PET-OMat-S (machine-learned potential) gives HgSe (Pmn21) a formation energy of -0.11 eV/atom. As measured, HgSe (F-43m) has a formation enthalpy of -46 kJ/mol, or -0.24 eV/atom (298 K, thermochemical tables).
MS1 gives Rh2Fe2SrBaP4 (#21) a formation energy of -0.81 eV/atom.
MACE-MPA-0 (machine-learned potential) gives Ga4CaO7 (#15) a formation energy of -2.26 eV/atom.
SevenNet-l3i5 (machine-learned potential) predicts that TaCoNi2 (I-4m2) has a formation energy of -0.32 eV/atom.
SevenNet-l3i5 (machine-learned potential) predicts that Cu2RhCo3Mo2 (#21) has a formation energy of 0.00 eV/atom.
r2SCAN+rVV10+SOC predicts that Ge2SnF8 (C2/m) has a formation energy of -2.43 eV/atom.
SevenNet-l3i5+D3(BJ) (machine-learned potential) predicts that Sn2Ca6O (#225) has a formation energy of -1.19 eV/atom.
HSE06 hybrid DFT gives RaF2 (Fm-3m) a formation energy of -3.92 eV/atom.
PET-OMAD-S (machine-learned potential) gives AlW (#227) a formation energy of 0.01 eV/atom.
HSE06 hybrid DFT gives TiTaHf2O8 (#21) a formation energy of -3.41 eV/atom.
r2SCAN+rVV10 predicts that HfSi3O8 (Immm) (remark: doubtful: it includes the strain energy of another functional's geometry) has a formation energy of -3.06 eV/atom.
DFT (PBEsol) predicts that AgCuNaPS4 (#82) has a formation energy of -0.48 eV/atom.